{"compound": "potassium strontium cobalt fluoride (K2SrCo2F8)", "space_group": "R-3m, No. 166", "method": "PBE+U", "maximum local spin moment [Bohr magnetons]": 2.750}
{"compound": "magnesium zinc oxide (MgZn3O4)", "space_group": "Cm, No. 8", "system": "+4.5% biaxial strain in (001), no Poisson relaxation", "experimental value": "MgZn3O4 (alloy, P63mc): band gap 3.83 eV (film, optical absorption)", "method": "PBE0@PBE", "calculated bandgap [eV]": 3.35}